Computed values

| compound | symmetry | method | mean atomic volume [A^3/atom] | measured |
|---|---|---|---|---|
| MoNbS$_{8}$TaV | Pmmm | DFT-PBE | 19.4 | - |
| ReSTe | F-43m | SevenNet-0 (machine-learned potential) | 22.8 | volume 21.19 Å³/atom (diffraction) |
| C$_{3}$NTa$_{2}$W$_{2}$ | Fmm2 | PET-MAD-S 1.6 (machine-learned potential) | 10.8 | - |
| antiperovskite Ca$_{3}$OPb | Pm-3m | DFT-PBEsol | 22.2 | volume 22.77 Å³/atom (diffraction) |
| K6BiSbS8 | Cm | PET-OMat-S+D3(BJ) (machine-learned potential) | 28.3 | - |
| Ge$_{2}$MoSi$_{4}$W$_{2}$ | C2 | PET-OMat-S (machine-learned potential) | 14.2 | - |
| Ga$_{2}$In$_{4}$NSb$_{5}$ | P3m1 | PET-OMat-S (machine-learned potential) | 30.9 | - |
| zircon terbium orthovanadate | - | SevenNet-0 (machine-learned potential) | 13.9 | volume 13.44 Å³/atom (diffraction) |
| K2Na2AsCl | Pmn21, orthorhombic | PET-OMat-S (machine-learned potential) | 31.4 | - |
| Cu$_{3}$GaIn$_{2}$S$_{3}$Se$_{3}$ | P31m | PET-MAD-S 1.6 (machine-learned potential) | 22.1 | - |
| AgBiP$_{2}$Se$_{6}$ | R-3 | PET-OMat-S+D3(BJ) (machine-learned potential) | 24.9 | volume 25.30 Å³/atom (293 K, diffraction) |
| SSeSn | Cm | PBE+D3(BJ) | 24.0 | - |
| PdSb2 | Pa-3 | DFT-PBEsol | 22.6 | volume 22.51 Å³/atom (diffraction) |
| GeN$_{8}$Si$_{5}$ | Pm | DFT-PBE | 11.0 | - |
| Ta4NbC5 | C2/m | PET-OMat-S (machine-learned potential) | 11.3 | - |
| Ca$_{2}$ClF$_{3}$ | R3m | PET-MAD-S 1.6 (machine-learned potential) | 16.8 | - |